DFT results

Calculations on rhombohedral Li2Si (R-3m) with r²SCAN yield an electron-phonon resistivity at 300 K of 17.8 μΩ cm. Calculations on KLa2CuTeS3 (Cmcm) (element: K) with PBEsol, harmonic yield a lowest Γ-point optical phonon frequency (PBEsol, negative if imaginary) of 31 cm-1, a PBEsol wavenumber of the highest mode at q = 0 with no LO-TO correction of 326 cm-1, a PBEsol-calculated frequency of the lowest-lying cell-doubling phonon (negative for an unstable mode) of 21 cm-1, a most negative imaginary-mode wavenumber calculated with the PBEsol functional (0 if none) of 0 cm-1, an ω_max (PBEsol phonons) of 334 cm-1 and a centroid of the PBEsol phonon density of states of 143 cm-1. With r2SCAN+rVV10, we obtain for cubic As2Cl8O3Te2 (P-43m) a ΔEf of -0.92 eV per atom. Calculations on L12 Ir3Ta (Pm-3m) with PET-MAD, in a cluster expansion on structures that the potential relaxed and DFT didn't (remark: or higher) yield an order–disorder Tc (MLIP cluster expansion) of 4000 K and a temperature at which the structure becomes fully disordered in a cluster expansion trained on machine-learning potential energies of 4000 K. Calculations on hexagonal BaBr2 (P-62m) with r²SCAN yield a high-frequency dielectric constant ε∞ of 3.51. With r2SCAN+rVV10, from the optical spectrum, we obtain for cubic CdPtSn (F-43m) a Drude plasma frequency of 7.69 eV. Calculations on monoclinic IInS4Sb2 (C2/m) with r2SCAN+rVV10 yield a maximum eigenvalue of the hole effective-mass tensor of 3.16 mₑ, a VB1–VB2 splitting at the VBM of 0.07 eV, a minimum CB to CB+1 separation ΔE_min around the CBM of 0.27 eV, a minimum VB1–VB2 splitting over states near the VBM of 0.00 eV, a smallest principal electron effective mass in the layer plane of 0.17 mₑ and a ratio of maximum to minimum in-plane electron effective mass of 7.6. Calculations on orthorhombic Au2Ca (Imma) with GGA-PBEsol yield an electron–phonon coupling constant times mean square phonon energy of 29 meV² and an Allen–Dynes logarithmic average frequency of 6.6 meV. In the lab, SnPO3F (P21/c) shows a volume of 14.88 Å³/atom (diffraction). Calculations on rhombohedral SnPO3F (tin(II) monofluorophosphate) (R3) with r²SCAN yield a mean atomic volume of 17.7 Å^3/atom. With r²SCAN, we obtain for TiP (P-6m2) a highest magnetic moment on any atom of 0.56 Bohr magnetons, a saturation magnetization of 0.31 T, a magnitude of the spin polarisation of the Fermi-level density of states of 10 % and a ferromagnetic stabilization energy relative to the lowest competing magnetic order of 68.7 meV per magnetic atom. With r2SCAN+rVV10, from the optical spectrum, we obtain for monoclinic ordered Zr0.5Ti1.5CF2 (Pm) a Drude plasma frequency of 3.69 eV. With PBEsol, at 300 K with vibrations, we obtain for monoclinic Ge2IrTh2 (C2/m) a V(300 K) from PBEsol including phonons of 22.28 Å^3/atom. Calculations on rhombohedral BeLaLiSi (R3m) with r²SCAN yield a theoretical density of 4.02 g/cm3 and a cohesive energy per atom of 3.82 eV per atom. Calculations on CrBr2 (C2/m) with r2SCAN+rVV10 yield an average electron effective mass of 1.55 mₑ. Calculations on MoCu3Be8 (P3m1) with r²SCAN yield a theoretical density of 5.31 g/cm3, a cohesive energy per atom of 4.03 eV per atom and a N(EF) of 0.341 per eV per atom. With r2SCAN, of the electrons alone, at long wavelengths, we obtain for tetragonal sodium thiophosphate a birefringence of 0.012 and a refractive index n of 1.984.